- Cu3GeN (space group Pm-3m): PET-MAD-S 1.6 (machine-learned potential) Voigt–Reuss–Hill shear modulus 19.60 GPa, Hill Young's modulus EH 55.92 GPa, elastic constant C11 175.9 GPa, elastic constant C12 101.7 GPa, elastic constant C44 12.41 GPa, VRH Poisson's ratio 0.426
- TaNbS2Se2 (space group P3m1): DFT-LDA theoretical band gap Eg 0.0 eV
- ordered SrAl0.5In1.5 (space group Cm, monoclinic): TPSS (remark: doubtful: it includes the strain energy of another functional's geometry) heat of formation -0.4 eV per atom
- Li2MgI4 (space group C2/m, monoclinic): DFT (PBEsol) hole eff. mass (directional harmonic avg.) 0.676 m0, Voigt–Reuss–Hill shear modulus 6.67 GPa, Hill Young's modulus EH 17.37 GPa, VRH Poisson's ratio 0.303, vL (polycrystal) 2.415 km s⁻¹
- Fr2Ga2P2O (space group C2/m, monoclinic), in the Fr2Ga2As2O lattice: DFT (r2SCAN) lowest zone-center optical phonon frequency (negative if imaginary) 35.55 cm^-1
- TiMoAl2 (space group Imm2, orthorhombic): WC DOS within ~0.2 eV of EF 0.728 states/eV per atom, Fermi velocity averaged over the Fermi surface 2.578 10⁵ m/s
- HfSnGe2O8 (space group Cm, monoclinic): HSE03 theoretical smallest valence-to-conduction band gap at the same k-point 4.475 eV, Voigt–Reuss–Hill shear modulus 70.08 GPa, Hill Young's modulus EH 187.4 GPa, VRH Poisson's ratio 0.337, vL (polycrystal) 6.590 km s⁻¹, transverse wave speed cT in a polycrystalline solid 3.269 km s⁻¹
- NaZrO3 (space group C2/m): DFT (PBEsol) (remark: doubtful) hole eff. mass (directional harmonic avg.) 5.895 m0
- Cl3F (space group Cmc2_1, orthorhombic), at a pressure of 4 GPa: DFT-LDA theoretical smallest valence-to-conduction band gap at the same k-point 1.874 eV
- MoSi5C6 (space group P3m1, trigonal): vdW-DF3-opt1 DOS within ~0.4 eV of EF 0.188 states/eV per atom
- Mo2Co (space group I4/mcm, tetragonal): hybrid DFT (HSE06) (remark: without LO-TO splitting) top zone-centre optical mode 364 cm^-1
- NiCu2Al3 (space group Cmmm, orthorhombic): DFT (r2SCAN) ρ(300 K) 6 μΩ cm
- ScPt2Cu (space group I4/mmm, tetragonal): vdW-DF-cx heat of formation -0.9 eV per atom
- trilithium antimonide (space group Pm-3n, cubic): DFT (PBEsol) mean atomic volume 17 Å³ per atom [lab value: Li3Sb (Fm-3m): volume = 17.75 Å³/atom (diffraction)]
- AgSeO3 (space group P2_1/m, monoclinic), under biaxial strain of +3% in the (001) plane: DFT (r2SCAN) mean atomic volume 13 Å³ per atom
- copper germanium telluride (space group Imm2, orthorhombic), under biaxial strain of -1% in the (010) plane: DFT (r2SCAN) mean atomic volume 26 Å³ per atom